Ag3SbS2Se2 (#5)
functional: HSE
remark: doubtful
theoretical maximum bandgap in the neighbourhood of the Fermi energy: 0.884 eV

argyrodite Li6PO5Br, neutral missing O atom (4-fold site), 52-atom simulation cell
functional: HSE
theoretical maximum bandgap in the neighbourhood of the Fermi energy: 5.927 eV
theoretical energy gap between occupied and unoccupied states: 5.927 eV

ScAl2N3 (I-4m2), Fe substituting for Al, 1 in 10
functional: CAM-B3LYP
theoretical maximum bandgap in the neighbourhood of the Fermi energy: 6.014 eV
theoretical energy gap between occupied and unoccupied states: 6.014 eV
net μ_spin per cell: 5 μ_B
highest spin moment of any atom: 3.861 μ_B

Mg2Si2P3As (C2), Te substituting for P (site 2 of 2), 1 in 12
functional: LDA
theoretical maximum bandgap in the neighbourhood of the Fermi energy: 1.096 eV
theoretical energy gap between occupied and unoccupied states: 0.000 eV

ZrVO4 (C2/m), F substituting for O (site 2 of 4), 12.5% F
functional: BLYP+U
theoretical maximum bandgap in the neighbourhood of the Fermi energy: 2.146 eV
theoretical energy gap between occupied and unoccupied states: 2.146 eV

BiZn2ScO6 (#146), Au substituting for Zn (site 2 of 2), site fraction 1/8
functional: DD-PBE0
remark: doubtful: the run may have ended in a false, metastable or unconverged electronic or spin state
theoretical maximum bandgap in the neighbourhood of the Fermi energy: 1.015 eV
theoretical energy gap between occupied and unoccupied states: 0.000 eV

hexagonal WSi2 (P6222)
functional: HSE
theoretical maximum bandgap in the neighbourhood of the Fermi energy: 0.404 eV
theoretical energy gap between occupied and unoccupied states: 0.404 eV
experiment: WSi2 (hexagonal, P6222): band gap = 0.4 eV (film, thermal gap from intrinsic region above 800 K, metastable phase, sheet resistivity vs temperature)

Hg2GeTe4 (#82)
functional: HSE
theoretical maximum bandgap in the neighbourhood of the Fermi energy: 0.871 eV
theoretical energy gap between occupied and unoccupied states: 0.871 eV
experiment: band gap = 0.4 eV (polycrystal, Goldsmid-Sharp estimate from the measured Seebeck maximum)